First-principles data

## SnSb2Te4, 2D sheet
r2SCAN results
calculated band gap Eg: 0.8 eV

## aluminum fluoride (R-3c), at the lattice parameters of RhF3
revPBE results
CBM effective mass: 0.54 m₀

## zirconium tantalum carbide (Zr3TaC4) (Pm-3m)
PW91 results
cell volume per atom: 12 Å^3/atom

## Ba-Hf-Zn compound BaHfZn2 (P4/mmm)
r2SCAN results
near-Fermi-level density of states (DOS, window half-width ≈ 0.2 eV): 0.531 states/eV per atom
average Fermi velocity: 4.745 10⁵ m/s
G_VRH: 31.25 GPa
E_Hill: 79.11 GPa
elastic constant C11: 76.54 GPa
elastic constant C12: 44.66 GPa

## Co-Al compound CoAl3 (P4/mmm)
PBEsol results
cell volume per atom: 13 Å^3/atom

## niobium phosphide (Nb5P6) (P63/mcm), biaxially strained by -1.5% in the (0001) plane
PBEsol results
strain component in the direction normal to (0001): 1.312 %

## Si3GeO8 (C2)
SCAN results
calculated direct band gap: 5.447 eV

## wurtzite aluminum antimonide (P63mc)
r2SCAN results
cell volume per atom: 30 Å^3/atom
experiment: AlSb (F-43m): volume 28.86 Å³/atom (diffraction)

## Fe-Pt-Pd-Ni compound FePtPdNi (Pmmm)
PBE results
cell volume per atom: 14 Å^3/atom

## cubic perovskite SrNbO3 (Pm-3m)
optB88-vdW results
remark: doubtful
near-Fermi-level density of states (DOS, window half-width ≈ 0.2 eV): 0.251 states/eV per atom

## BaSrZrTiO6 (Pmm2), uniaxial strain ε = +0.75% along [001]
MACE-MPA-0 (machine-learned potential) results
cell volume per atom: 14 Å^3/atom

## W-Ag compound W4Ag (I4/m)
rSCAN results
near-Fermi-level density of states (DOS, window half-width ≈ 0.2 eV): 0.741 states/eV per atom